First-principles data

## B2 YAu
vdW-DF-cx results
E_f: -0.90 eV/atom

## delafossite copper(I) chromite
rev-vdW-DF2 results
elastic constant C33: 469 GPa
elastic constant C44: 32.1 GPa
elastic constant C66: 59.0 GPa
lab value: C33 = 470 GPa (experimental value quoted from Aktas et al.)

## T′-phase neodymium copper oxide
HSE06+D3 results
remark: 4f moments left out
spin moment at the Cu site: 0.65 μB
lab value: ordered moment = 0.46 μB (for Cu, neutron scattering)

## Eu1 Ir2 Si2 [I4/mmm]
r2SCAN results
atomisation energy per atom: 6.21 eV/atom